First-principles data

tetragonal InTiPt6 [No. 123]
functional: DFT-PBEsol
electronic density of states near the Fermi level (within about 0.2 eV): 0.535 states/eV per atom

trigonal Hg6S5Se [No. 157]
functional: mBJ
calculated band gap: 0.6 eV

rhombohedral NdMgPO [No. 166]
functional: DFT-PBEsol
total magnetic moment per atom: 0.8 μ_B/atom

Mn2IrCo2PdGa2 [P-4m2], +1.2% biaxial strain in the (001) plane
functional: DFT-r2SCAN
electronic density of states near the Fermi level (within about 0.2 eV): 0.344 states/eV per atom
near-E_F spin polarization: 15.23 %
maximum atom-resolved spin moment: 3.584 μB
strain energy: 2.355 meV/atom
half-trace of the in-plane stress tensor (compression negative): 2.465 GPa

Ca3Sc3Si2TaO14 [P321]
functional: DFT-PBEsol
remark: doubtful
hole eff. mass (directional harmonic avg.): 3.685 m_0

BaYLiTe3 [P21/m]
functional: DFT-r2SCAN
calculated lowest direct band-gap energy E_dir: 1.305 eV

hexagonal ordered NaHgGe0.5Sn0.5 [No. 187]
functional: AM05
R at 589 nm: 62.69 %
refractive index at a wavelength of 589 nm: 3.635
extinction coefficient k at 589 nm: 4.181
refractive index at a wavelength of 193 nm: 0.615
extinction coefficient k at 193 nm: 1.567

triclinic C4H12I4N2 [No. 2]
functional: HSE06+D3
volume: 15 Å³ per atom
experimental value: volume 14.74 Å³/atom (295 K, diffraction)

hexagonal V4ZnAlC2 [No. 187], +3% uniaxial deformation along [1-100]
functional: HISS
volume: 12 Å³ per atom

tetragonal Rh4AuMg3 [No. 141], under an applied pressure of 2.5 GPa
functional: DFT-r2SCAN
electronic density of states near the Fermi level (within about 0.4 eV): 0.790 states/eV per atom

CuGaOS [P21/c]
functional: HLE16
lowest photon energy hν with α ≥ 10 μm⁻¹: 3.212 eV
R at 589 nm: 15.31 %
refractive index at a wavelength of 589 nm: 2.279
extinction coefficient k at 589 nm: 0.109
refractive index at a wavelength of 193 nm: 2.179
extinction coefficient k at 193 nm: 0.907

cubic Gd3Al5O12 [No. 230]
functional: PET-OMat-S (machine-learned potential)
volume: 11 Å³ per atom

monoclinic ordered K0.5Rb0.5CdIrCl6 [No. 5], -1% uniaxial deformation along [100]
functional: r²SCANh
calculated band gap: 3.4 eV

CdNb2O6 [C2/m], -3.6% biaxial strain in the (001) plane
functional: DFT-r2SCAN
calculated lowest direct band-gap energy E_dir: 3.913 eV

trigonal K2GeF6 [No. 164]
functional: DFT-PBEsol
calculated band gap: 6.0 eV

orthorhombic VWO4 [No. 26]
functional: DFT-r2SCAN
total magnetic moment per atom: 0.3 μ_B/atom

NiAg2In3 [P3m1]
functional: MACE-MPA-0 (machine-learned potential)
volume: 20 Å³ per atom

Pb4GeSe2Te3 [I4mm]
functional: DFT-HSE06
mass density: 7.579 g/cm³
mean NN distance: 2.933 Å
length of lattice vector a: 4.438 Å
lattice parameter c: 32.09 Å
mean distance d_avg of the 6 nearest atoms from the Ge site: 3.114 Å

Pb2GeO4 [I4/mmm], at 16 GPa
functional: DFT-PBEsol
conduction-band effective mass: 0.25 m_0

orthorhombic C4H6N2Te2Ge [No. 59], under an applied pressure of 2 GPa
functional: r²SCAN+D3(BJ)
length of lattice vector a: 7.370 Å
b: 10.12 Å
lattice parameter c: 5.566 Å
mass density: 3.279 g/cm³
mean NN distance: 1.278 Å
minimum distance from Ge to its nearest neighbors: 1.873 Å

orthorhombic NiPtAgCuRu4 [No. 25]
functional: DFT-PBEsol
volume: 13 Å³ per atom

tetragonal ordered Hf0.5Zr0.5SiO4 [No. 111], constrained to the HfZrTi2O8 lattice
functional: DFT-HSE06
R at 589 nm: 12.61 %
refractive index at a wavelength of 589 nm: 2.102
extinction coefficient k at 589 nm: 0.000
refractive index at a wavelength of 193 nm: 2.443
extinction coefficient k at 193 nm: 0.219

tetragonal Ag2FeCuP2O8 [No. 81], -1.5% uniaxial deformation along [001]
functional: DFT-HSE06
remark: doubtful: it relaxed to a cell whose proportions differ from the given one's by over 8%
total magnetic moment per atom: 0.4 μ_B/atom

orthorhombic TiNiGeSi [No. 31]
functional: DFT-PBEsol
E_form: -0.5 eV per atom